crystal, space group, case, method, bulk modulus [GPa], lab value
In2GaN3, Cm, -, MACE-MPA-0 (machine-learned potential), 124, -
ordered Mg0.5Cd0.5Al0.5Ga1.5S4, R3m, -, MACE-MPA-0 (machine-learned potential), 79, -
GaBP2, P-4m2, on the lattice of InBP2, MACE-MPA-0 (machine-learned potential), 48, -
open-framework Si (Si24), Cmcm, -, RPBE, 74, "bulk modulus 91 GPa (powder, synchrotron X-ray diffraction in a diamond anvil cell)"
CaAl2C2, P2/m, -, WC, 100, -
ordered In0.5Ga0.25Al0.25O, P-3m1, -, MACE-MPA-0 (machine-learned potential), 131, -
H2CdSiO4, Pm, -, MACE-MPA-0 (machine-learned potential), 125, -
AlW6, Fmmm, -, EAM (force field), 224, -
rock-salt zinc(II) oxide, -, -, rigid-ion Morse (force field), 191, "bulk modulus 194 GPa (powder, 300 K, high-pressure X-ray diffraction)"
WZ indium(III) phosphide, -, -, DFT-PBE, 60, InP (F-43m): bulk modulus 72.5 GPa
PtIn2, Fm-3m, -, AM05, 107, -
TaW2MoSe8, Pmm2, -, GFN1-xTB (tight binding), 54, -
RuCuTi2, P4/mmm, -, DFT-PBEsol, 181, -
antiperovskite Sr3SnO, Pm-3m, -, SevenNet-l3i5 (machine-learned potential), 36, -
nevskite (BiSe), P-3m1, -, GFN1-xTB (tight binding), 61, -
face-centered cubic iridium, -, -, optB88-vdW, 342, "bulk modulus 355 GPa (fcc, 300 K)"